First-principles data

TaV2SiC4 (P3m1, No. 156); optB88-vdW; D(E) averaged from about 0.2 eV below to about 0.2 eV above EF 0.640 states/eV per atom
ScCo3B2 (P6/mmm, No. 191), +1% uniaxial strain along [11-20]; MACE-MPA-0 (machine-learned potential); average volume per atom 10.2 Å³ per atom; vs measured: unstrained ScCo3B2 (P6/mmm): volume = 10.23 Å³/atom (diffraction)